{"formula": "cubic perovskite TiBaO₃", "xc": "DFT (r2SCAN)", "max. Γ phonon freq. (computed cell) [1/cm]": 748.9}
{"formula": "ordered MoS₁.₅Te₀.₅", "sg": "Pm, no. 6", "xc": "r2SCAN+D3(BJ)", "remark": "without LO-TO splitting", "highest optical phonon frequency at Γ [1/cm]": 441}
{"formula": "PdRuLa₂", "sg": "P4/mmm, no. 123", "xc": "PET-OMat-S (machine-learned potential)", "atomic volume [A^3/atom]": 23.7}
{"formula": "CsCoO2", "sg": "P4/nmm", "xc": "r2SCAN+rVV10", "remark": "not the ground state; doubtful: it relaxed to a cell whose proportions differ from the given one's by over 8%", "orientationally averaged effective hole mass (harmonic average) [m_e]": 1.663, "largest single-site spin moment (m_max) [Bohr magnetons]": 2.793, "observed": "CsCoO2 (Cmce): ordered moment 2.628 μB (for Co, 300 K, neutron powder diffraction)"}
{"formula": "SrHOI", "sg": "P6₃mc, no. 186", "case": "-3% biaxial strain in the (0001) plane", "xc": "DFT-PBEsol", "remark": "without LO-TO splitting", "highest optical phonon frequency at Γ [1/cm]": 3548}
{"formula": "Al₂CuLiTe₄", "sg": "I4̄, no. 82", "xc": "DFT (r2SCAN)", "enthalpy of formation [eV per atom]": -0.63}
{"formula": "PbBaBO₃Br", "sg": "P3, no. 143", "case": "+2.4% biaxial strain in the (0001) plane", "xc": "DFT-PBEsol", "remark": "without LO-TO splitting", "highest optical phonon frequency at Γ [1/cm]": 1181}
{"formula": "SrB₂C₂", "sg": "I4/mcm, no. 140", "xc": "DFT (r2SCAN)", "softest optical mode frequency at q = 0 (negative if unstable) [1/cm]": 146.1, "directionally averaged lattice thermal conductivity κL at 300 K [W/mK]": 34.28, "lattice thermal conductivity perpendicular to the c axis at 300 K [W/mK]": 44.58, "lattice thermal conductivity parallel to c (300 K) [W/mK]": 13.67, "isotopically pure lattice thermal conductivity κ_pure at 300 K, averaged over x, y and z [W/mK]": 37.06}